Simulation summary

Within AM05, Al4Co5Si [P4/mmm] is found to have a calculated energy band gap of 0.00 eV.
Experiment gives unstrained SnTe (rock salt, Fm-3m) a band gap of 0.18 eV. Within HISS+SOC, rock salt SnTe [Fm-3m] (+2% uniaxial strain along [110]) is found to have a calculated energy band gap of 0.00 eV.
Within HSE06, SnSi3 [P-3m1] is found to have a calculated energy band gap of 0.43 eV.
Within r2SCAN, Hf4Al2CF [P-3m1] (on the lattice of Hf4Al2CN) is found to have a calculated energy band gap of 0.00 eV.
Au2Cs3KP2 [Pm] was studied in optB88-vdW, where its calculated energy band gap equals 0.80 eV.
Within PBEsol+DMFT, MgMn3OTe3 [C2] is found to have a calculated energy band gap of 0.47 eV.
Within PBEsol, CsRbPdH4 [P-4n2] is found to have a calculated energy band gap of 3.04 eV.
Within r2SCAN, NiRh4 [I4/m] (at 2.5 GPa) is found to have a calculated energy band gap of 0.00 eV.